Simulation summary

| crystal | symmetry | method | remark | result | observed |
|---|---|---|---|---|---|
| alpha-MoSi2 | I4/mmm, No. 139 | HSE06 | - | formation energy per atom -0.55 eV/atom | formation enthalpy = -31.48 kcal/mol (298 K) |
| B2 IrLu | - | r²SCAN+D3 | - | net spin moment 0.00 μB/atom | - |
| chalcopyrite CuGaSe2 | - | r²SCAN+rVV10 | - | formation energy per atom -0.56 eV/atom | formation enthalpy = -316.6 kJ/mol |
| orthorhombic KO3V | Pbcm, No. 57 | revPBE | - | theoretical smallest direct gap 3.02 eV | band gap = 3.1 eV (powder, 295 K, diffuse reflectance) |
| hexagonal Gd5Si3 | P63/mcm, No. 193 | r²SCAN+D4 | - | formation energy per atom -0.74 eV/atom | - |
| Na2W2O7 | Cmce | PBE+D3 | D3 may have made this false | average volume per atom 14.7 A^3/atom | volume = 14.36 Å³/atom (diffraction) |
| tetragonal Ba9O30SrTi10 | P4, No. 75 | BLYP | it relaxed far from the starting structure | high-frequency relative permittivity 5.18 | - |
| rock-salt ClK | - | HSE06 | - | theoretical bandgap energy 6.41 eV | band gap = 8.7 eV (rock salt, mostly low-temperature values) |